Cs$_3$TlF$_4$ [R3m] by r2SCAN+D3(BJ)-ATM → atomic volume 26.0 Å³/atom
Ba$_5$Se$_4$Te [Immm] by rev-vdW-DF2 → atomic volume 38.4 Å³/atom
Cu$_2$Al [Fm$\bar{3}$m] by MACE-MPA-0 (machine-learned potential) → atomic volume 15.4 Å³/atom
MgHgTe2 [P-4m2] by PET-OMAD-S (machine-learned potential) → atomic volume 33.9 Å³/atom
PdNi$_2$Zn [P4/mmm] by rMS-RPBEl → atomic volume 12.3 Å³/atom
ceria (cerium dioxide) [Fm$\bar{3}$m], +1.5% biaxial strain parallel to (111) by PBEsol → atomic volume 13.3 Å³/atom; vs experiment: unstrained CeO2 (Fm-3m): volume 13.20 Å³/atom (diffraction)
MgCdTe$_2$ [P$\bar{4}$m2] by PET-MAD-S 1.6 (machine-learned potential) → atomic volume 34.4 Å³/atom
monoclinic gallium(III) oxide by PET-OMAD-S (machine-learned potential) → atomic volume 10.6 Å³/atom; vs experiment: volume 10.44 Å³/atom (273 K, diffraction)
InGa2AsSb2 [P3m1], -1.2% biaxial strain in the (0001) plane by LDA → atomic volume 27.4 Å³/atom
InPS [P2$_1$/m] by r2SCAN → atomic volume 20.7 Å³/atom
Ba$_2$SeS$_2$ [C2/m] by r2SCAN → atomic volume 31.3 Å³/atom
Sc$_3$Co$_2$Ni [P4/mmm] by r2SCAN+rVV10 → atomic volume 15.4 Å³/atom